DFT results

When NaAgAs (sodium silver arsenide) in No. 44 is calculated with HSE06 with spin-orbit coupling, the calculated band gap is 0.0 eV.

We ran r²SCAN+rVV10 on cubic potassium hexabromotellurate in No. 225 and found that its formation energy is -1.1 eV/atom.

We ran r²SCAN+rVV10 on AgCdGaTe$_{3}$ (silver cadmium gallium telluride) in No. 8 and found that its volume is 32 Å³/atom.

We ran HSE on TlAgHgSe$_{3}$ (thallium silver mercury selenide) in No. 8 and found that its calculated band gap is 0.0 eV.

We ran r²SCAN on Cr2GaC in P63/mmc and found that its bulk modulus is 145 GPa. As measured, Cr2GaC (P63/mmc) has a bulk modulus of 188 GPa (powder, synchrotron XRD in a diamond anvil cell to 50 GPa).

We ran r²SCAN+U on V3O5 in P-1 and found that its volume is 10 Å³/atom. As measured, V3O5 (C2/c) has a volume of 10.17 Å³/atom (diffraction).

When bismuthinite (Bi2S3) in Pnma is calculated with rev-vdW-DF2, the density is 6.32 g/cm³. Experimentally, Bi2S3 (Pnma) has a density of 6.57 g/cm³ (bismuthinite, average for natural mineral samples).

We ran AFQMC on cohesion (with the RPA's size correction) on delafossite copper gallium oxide in No. 166 and found that its cohesive energy by AFQMC is 4.603 eV per atom and its share of the cohesive energy that comes from correlation is 45 %.